DFT results

r2SCAN+rVV10 gives distrontium germanide [Fm-3m] a magnetic moment of 0.00 μ_B/atom.

r2SCAN gives defect chalcopyrite CdGa2Te4 [I-4] an E_f of -0.47 eV/atom.

HSE06 predicts that monoclinic yttrium oxyhydroxide has a computed E_g^dir of 5.87 eV.

r2SCAN gives RbReO4 [I41/amd] a volume of 21.5 Å³ per atom.

r2SCAN with independent particles and r2SCAN's gap, where absorption reaches 1 per μm predicts that SrCaSi [Pnma] (remark: by direct transitions alone, 0.05 eV above the indirect gap) has an optical absorption edge taken at α = 1 μm⁻¹ of 0.74 eV.

r2SCAN predicts that NaBe2F5 [C2] has an optical dielectric constant of 1.75.

LDA gives AgBrCl [P-1] a magnetic moment of 0.00 μ_B/atom.

r2SCAN gives Sr3PbN [Pnma] a magnetic moment of 0.00 μ_B/atom.

r2SCAN gives delafossite AuAlO2 [R-3m] a hole effective mass in the lightest direction of 0.41 m_0, a m_h* along the heaviest direction of 1.57 m_0, a splitting between the top two valence bands at the VBM of 1.51 eV, a minimum energy separation to the next conduction band for states near the CBM of 4.21 eV and a minimum vertical separation between the two highest valence bands near the VBM (r2SCAN) of 1.42 eV.

r2SCAN+rVV10 gives cesium tetrafluoroantimonate(III) [Pmmn] a volume of 25.2 Å³ per atom. In experiments on CsSbF4 (Pbam), the volume is 20.03 Å³/atom (diffraction).

r2SCAN gives PbSiTeO6 [P312] a mass density of 6.47 g/cc, an energy above the convex hull of competing phases of 35 meV atom⁻¹ and an atomization energy per atom of 4.75 eV/atom.

r2SCAN+D4 gives molybdenum oxytetrafluoride [I4] a magnetic moment of 0.00 μ_B/atom.

G0W0 with spin-orbit coupling predicts that Li2TeO3 [Cmc21] has a computed energy gap of 5.43 eV.

r2SCAN gives K3LiBe2F8 [P-3m1] a magnetic moment of 0.00 μ_B/atom.

HSE06 gives ZnGeAsP [Pmc21] a volume of 21.4 Å³ per atom.

HSE06 predicts that Bi2I5Cl [P1] has a computed E_g^dir of 3.21 eV.

DD-r2SCANH with spin-orbit coupling predicts that NaZrMnH6 [F-43m] has a smallest vertical gap relative to the band gap E_g, both from DD-r2SCANH of 0.33 eV.

HSE06 gives LiAl(CN2)2 [C2/m] a magnetic moment of 0.00 μ_B/atom.

r2SCAN+rVV10 predicts that BaGe4Si2 [Cmcm] has a mass density of 5.27 g/cc, an energy above the convex hull of competing phases of 118 meV atom⁻¹, an atomization energy per atom of 4.17 eV/atom and a Fermi-level density of states of 0.26 per eV per atom.

r2SCAN+rVV10 gives gallium selenide [C2/m] a mass density of 4.80 g/cc, an energy above the convex hull of competing phases of 84 meV atom⁻¹ and an atomization energy per atom of 3.45 eV/atom. Experiment gives GaSe (phase not stated) a density of 5.03 g/cm³ (298 K).

G0W0@r2SCAN predicts that vanadium pentoxide [Pna21] has a computed smallest direct gap from G0W0 with spin-orbit coupling of 2.97 eV and a computed minimum direct gap minus fundamental gap from G0W0 with spin-orbit coupling of 0.11 eV.

r2SCAN+rVV10 gives CdInGaTe4 [I-4] a magnetic moment of 0.00 μ_B/atom.

HSE06 with spin-orbit coupling predicts that AtO3H [P212121] has a bandgap calculated using HSE06 with SOC of 2.56 eV, a spin splitting at the top of the valence band with the HSE06 hybrid functional of 26 meV, a Rashba parameter at the valence band maximum (HSE06) of 0.23 eV Å, a HSE06 VB-edge uniaxial spin fraction of 100 %, an overall single-axis fraction of the VBM spin texture (HSE06) of 100 % and a HSE06 spin-splitting energy ΔE at the CBM of 122 meV.

r2SCAN predicts that NaCo2As2 [I4/mmm] has a 300 K resistivity of 8-nm-wide square nanowires calculated with the r²SCAN functional of 45.7 μΩ-cm.